r²SCAN predicts that VNiSb2 (#62) has a volume of 18 Å³ per atom.
r²SCAN predicts that HfFeRuGe (#216) has a volume of 14 Å³ per atom.
r²SCAN gives Sc2Ni2Zn3 (#12) a volume of 15 Å³ per atom.
r²SCAN predicts that Ca3Pd7Ga4 (#12) has a volume of 18 Å³ per atom.
r2SCAN+rVV10 gives C22H28Cl6O2Sn2 (#2) a volume of 11 Å³ per atom.
r2SCAN+rVV10 predicts that Na3UTe4 (P2/c) has a volume of 32 Å³ per atom.
r²SCAN gives praseodymium monosilicide (#62) a volume of 25 Å³ per atom.
r²SCAN predicts that Cr5SiB2 (#140) has a volume of 10 Å³ per atom.
r²SCAN gives Mg2AlVO6 (#146) a volume of 9 Å³ per atom.
r2SCAN+rVV10 gives Cs3Eu4Cl12 (#204) a volume of 36 Å³ per atom.
r²SCAN gives LaZnGa4 (#63) a volume of 20 Å³ per atom.
r²SCAN gives Mg2Pd2Al (#71) a volume of 17 Å³ per atom.
r2SCAN+rVV10 gives C3H3N3O2 (#14) a volume of 9 Å³ per atom. In the lab, it shows a volume of 9.93 Å³/atom (110 K, diffraction).
r²SCAN predicts that Nb4Ni5Sn5 (#82) has a volume of 19 Å³ per atom.
r²SCAN gives La3Ga2Ge3 (#108) a volume of 25 Å³ per atom.
r²SCAN gives MgRh6Si4 (#187) a volume of 14 Å³ per atom.